r2SCAN gives HfRh5 (Cmmm, no. 65) (-1.5% isotropic strain within the (100) plane) a density of states N(E) averaged over approximately EF ± 0.2 eV of 1.058 states/eV per atom and a ⟨σ∥⟩ (tension positive) of -5.808 GPa. Tersoff (force field) gives SiGe (P-6m2, no. 187) (-0.75% isotropic strain within the (10-10) plane) (remark: without LO-TO splitting) an ω_max(Γ) of 513 cm^-1. Experiment gives Si0.5Ge0.5 (diamond-type random alloy, Fd-3m) a highest zone-centre phonon of 490 cm⁻¹ (film, 300 K, Raman scattering). MS1 predicts that Sc2CuInO5 (P3m1, no. 156) (pressure: 6 GPa) has a calculated band gap of 0.0 eV. MACE-MPA-0 (machine-learned potential) predicts that CoCu (P-6m2) (at 2 GPa) has an enthalpy relative to the P3m1 phase of 88.76 meV/atom. SOGGA gives PbCd6S3Se4 (R3m, no. 160) (remark: doubtful) a density of states N(E) averaged over approximately EF ± 0.4 eV of 0.203 states/eV per atom. PET-MAD-S 1.6 (machine-learned potential) predicts that Sn7Si5 (Pm, no. 6) has a VRH shear modulus G of 29.12 GPa, an E_Hill of 73.99 GPa, a νH of 0.270, a Vickers hardness predicted by an empirical model of 4.398 GPa, a polycrystalline longitudinal elastic wave velocity vl of 4.403 km s⁻¹ and a polycrystalline transverse sound velocity of 2.470 km s⁻¹. SG4 predicts that Hf3Zr3CoSb2 (P-62m, no. 189) has a C33 of 206.1 GPa, a C44 of 95.38 GPa, a νH of 0.250, a polycrystalline longitudinal elastic wave velocity vl of 4.843 km s⁻¹, a polycrystalline transverse sound velocity of 2.795 km s⁻¹ and a θD from elastic constants of 338.8 K. PBEsol predicts that NaBaZrNbO6 (F-43m, no. 216) (remark: without LO-TO splitting) has an ω_max(Γ) of 857 cm^-1. r2SCAN predicts that GeZr3SnO10 (R3m, no. 160) has a conduction-band effective mass of 0.84 m_0. LDA predicts that InCr4NiSe8 (F-43m, no. 216) (remark: doubtful) has a density of states N(E) averaged over approximately EF ± 0.4 eV of 0.414 states/eV per atom, a degree of spin polarisation around EF of 71.05 % and a maximum atom-resolved spin moment of 3.192 Bohr magnetons. WC gives Cr8Al (I4/mmm, no. 139) a density of states N(E) averaged over approximately EF ± 0.2 eV of 0.715 states/eV per atom. rev-vdW-DF2 gives NbSeS (P-3m1, no. 164) (ordered P-3m1 structure with 12% unlike-atom pairs) an atomic volume of 20 A^3/atom.